crystal  space group  system  theory  remark  result  measured
ordered Mg0.4Cd0.4Hg0.2Se0.2Te0.8  Cm  -1% (010) biaxial strain  DSH  -  calculated smallest direct gap 1.999 eV  -
ordered Sc0.6Ga0.4N  C2/m  -  evGW0@r2SCAN  -  calculated smallest direct gap 2.831 eV  -
AlB2P3  P3m1  in the unit cell of AlB2As3  DFT-HSE06  -  calculated smallest direct gap 2.145 eV  -
ordered CdSe0.5Te0.5  P3m1  -  DFT-HSE06  -  calculated smallest direct gap 1.054 eV  -
RbZnP  P-6m2  -  DFT-PBEsol  -  calculated smallest direct gap 0.771 eV  -
Zn2SSe  R3m  +2% biaxial strain in the (0001) plane, other dimensions held  DFT-HSE06  -  calculated smallest direct gap 2.507 eV  -
ScRhTe  F-43m  -  DFT-HSE06  -  calculated smallest direct gap 0.999 eV  -
wurtzite ZnO  P63mc  -  DD-r2SCANH  -  calculated smallest direct gap 2.768 eV  band gap = 3.35 eV (wurtzite, 300 K, direct)
InB3N4  Cm  (001) biaxial strain, ε∥ = +1%, ε⊥ = 0  GW (G0W0@r2SCAN)  -  calculated smallest direct gap 1.755 eV  -
ordered Mg0.5Hg0.5Te  P3m1  in the unit cell of CdHgTe2  B1WC  -  calculated smallest direct gap 1.056 eV  -
half-Heusler NbIrSn  -  -  SCAN  -  calculated smallest direct gap 1.419 eV  -
Be3Cd3Se2Te4  P3m1  -  MN12-L  -  calculated smallest direct gap 0.659 eV  -
Cd3ZnTe4  P-4m2  -  GW (G0W0@PBEsol)  -  calculated smallest direct gap 1.416 eV  -
chalcopyrite CdSiAs2  -  +2% (100) biaxial strain  HISS  -  calculated smallest direct gap 1.828 eV; energy relative to the unstrained cell 6.425 meV/atom; mean in-plane stress, positive in tension 2.139 GPa  unstrained CdSiAs2 (chalcopyrite, I-42d): band gap = 1.55 eV
Mg3BN3  P4/mmm  (001) biaxial strain, ε∥ = +1.6%, ε⊥ = 0  optB88-vdW  doubtful: the gap is so narrow that the bands may be crossed or inverted  calculated smallest direct gap 0.330 eV  -
delafossite ScCuO2  R-3m  -  PBEsol+U  -  calculated smallest direct gap 2.978 eV  optical gap = 3.88 eV (3-layer polytype, powder, UV-vis absorption spectra)